First-principles data

formula; space group; system; functional; remark; result; measured
Mg2TiGeO6; No. 146; neutral F interstitial, calculated in a cell of 40 atoms; PBE; -; largest displacement magnitude among host-lattice atoms 0.279 angstrom; -
FeB (iron monoboride); -; (001) thin film, around 8 angstroms thick, outermost iron swapped out for cobalt; PBEsol; -; "mean nearest-neighbour distance 1.899 angstrom; distance between the outermost atomic planes 6.851 angstrom; nearest-neighbour distance from a substitution site to the rest of the slab 1.990 angstrom"; -
SrZn2Sb2; No. 164; -; PET-OMAD-S (machine-learned potential); -; volume 26.3 Å³/atom; volume = 27.06 Å³/atom (diffraction)
hexagonal lanthanum oxysulfide; -; -; r²SCAN; -; E_f -3.52 eV atom⁻¹; formation enthalpy = -1724 kJ/mol, or -3.573 eV/atom (powder, average of compiled experimental values)
ordered SnS1.5Se0.5; No. 26; -; revPBE+D3(BJ); -; volume 22.6 Å³/atom; -
GeSi4C; No. 156; Sb on the Ge site, 1 of 4 replaced; optB88-vdW; -; density of states N(E) averaged over approximately EF ± 0.4 eV 0.125 states/eV per atom; -
ordered Mg0.5Zn0.5O; No. 160; neutral Zn vacancy, calculated in a cell of 28 atoms; PBEsol+D3(BJ); -; "total spin moment ms of the cell 2 μ_B; largest local spin magnetic moment μ_spin 0.335 μ_B"; -
covellite CuS; P63/mmc; -; TPSS; -; density of states N(E) averaged over approximately EF ± 0.4 eV 0.308 states/eV per atom; -
rutile magnesium fluoride; -; -; PBE; -; volume 11.4 Å³/atom; volume = 10.73 Å³/atom (diffraction)
α-GeTe; R3m; -; HSE06@PBE; -; theoretical electronic band gap 0.63 eV; optical gap = 0.8 eV (crystalline, approximate absorption edge, probably Burstein-shifted above the true gap)
TlGaSe2 (thallium gallium diselenide); No. 140; (100) slab, t_film = 7.8 Å; LDA; -; "mean nearest-neighbour distance 2.598 angstrom; slab thickness between the outermost nuclei 6.455 angstrom; shortest interatomic distance 2.389 angstrom"; -
(100)-oriented ordered InSe0.5S0.5 surface; No. 31; t_film = 8.2 Å; SCAN; -; ionization potential 5.98 eV; -
CsSbF6 (cesium hexafluoroantimonate); No. 148; (11-20) slab, t_film = 3.8 Å; r2SCAN+D3(BJ); -; theoretical electronic band gap 6.50 eV; -
HfFeGe; No. 189; -; CHGNet 0.3.0 (machine-learned potential); -; volume 15.5 Å³/atom; -
In2GaSe3; -; 2D form; PBE0@PBE; doubtful; conduction band minimum below the vacuum level 3.91 eV; -
CaHCl (calcium hydride chloride); No. 194; (11-20) slab, t_film = 5.8 Å; PBE; -; surface formation energy 0.53 J/m^2; -